DFT results

1. Cr2VC2 (space group Cmcm): DFT-PBE maximum local spin moment 0.000 Bohr magnetons
2. TiS2 (space group P-3m1), biaxial ε_∥ = -1.5%, (0001) plane: r2SCAN+rVV10 electronic density of states near the Fermi level (within about 0.2 eV) 0.133 states/eV per atom
3. Mg5ZnO6 (space group C2/m), biaxially strained by +2.4% in the (001) plane, cell otherwise fixed: DFT-PBEsol (remark: doubtful) hole eff. mass (directional harmonic avg.) 2.086 m₀
4. VMo2N3 (space group P-6m2): MACE-MPA-0 (machine-learned potential) incompressibility 370 GPa
5. Cd5ZnSSe5 (space group Cm), +2.4% uniaxial strain along [010]: LAK average electron effective mass 0.13 m₀
6. KYSn2O6 (space group Amm2), 2.5 GPa: DFT-r2SCAN volume per atom 13 Å^3/atom
7. chalcopyrite CuGaSe2, biaxial ε_∥ = +3%, (001) plane: DFT-PBE strain perpendicular to the (001) plane -3.438 %
8. ordered MgS0.5Se0.5 (space group P-4m2): DFT-PBE static relative permittivity 7
9. BaCuGaP2 (space group I-4m2), +1% strain along [100], no Poisson relaxation: DFT-PBEsol mean nearest-neighbour (NN) spacing 2.602 Å, shortest Ga–neighbor distance in the first coordination shell 2.426 Å, longest Ga–neighbour distance in the first coordination sphere 2.437 Å
10. PdPtSTe (space group Pmm2): DFT (LDA) (remark: doubtful) electronic density of states near the Fermi level (within about 0.2 eV) 0.165 states/eV per atom
11. WO3 (space group P4/nmm), +1.5% uniaxial strain along [001]: DFT-PBEsol (remark: doubtful) hole eff. mass (directional harmonic avg.) 1.637 m₀
12. SnSi5Ge6 (space group P3m1): DFT-r2SCAN (remark: doubtful: the gap is so narrow that the bands may be crossed or inverted) calculated band gap E_g 0.1 eV
13. ordered CdS0.5Te0.25Se0.25 (space group P1): DFT-PBEsol average electron effective mass 0.07 m₀
14. cubic perovskite PbGeO3, +2% [001] uniaxial strain: PBEsol+D3 volume per atom 11 Å^3/atom; vs expt.: unstrained PbGeO3 (R-3): volume 17.08 Å³/atom (293 K, diffraction)
15. Zr2MoN3 (space group P-3m1): DFT-PBEsol lattice parameter along the a axis 3.180 Å, c lattice constant 7.571 Å, mass density 8.026 g/cm³, mean nearest-neighbour (NN) spacing 2.215 Å, shortest Zr–neighbor distance in the first coordination shell 2.226 Å, longest Zr–neighbour distance in the first coordination sphere 2.270 Å
16. LiNa2CuSe2 (space group P-6m2), -1% biaxial strain in the (0001) plane: PBEsol0 calculated band gap E_g 2.2 eV
17. MgCdZn2O4 (space group Cm): DFT (LDA) average electron effective mass 0.14 m₀
18. InGa3Al2As6 (space group C2), strained +5.4% in shear between [001] and [010]: HSE06@PBE calculated band gap E_g 0.9 eV
19. ordered Hf0.5Zr0.5O2 (space group C2/m): DFT-r2SCAN average electron effective mass 2.73 m₀
20. AlCl3, sheet, +2% biaxial strain in its plane: PBE0@PBE calculated min. direct gap 7.863 eV
21. InAlO3 (space group R3c), biaxial ε_∥ = +1%, (0001) plane: PBE0@PBE calculated band gap E_g 4.4 eV
22. O3-NaCoO2 (space group R-3m): MACE-MPA-0 (machine-learned potential) volume per atom 10 Å^3/atom
23. Mg3P2 (space group P-3m1), biaxial ε_∥ = -1%, (0001) plane: PBE0@PBE calculated band gap E_g 2.5 eV; vs expt.: unstrained Mg3P2 (Ia-3): band gap 1.6 eV (approximate value)
24. LiAgO (space group F-43m): DFT-PBE enthalpy of formation -0.6 eV atom⁻¹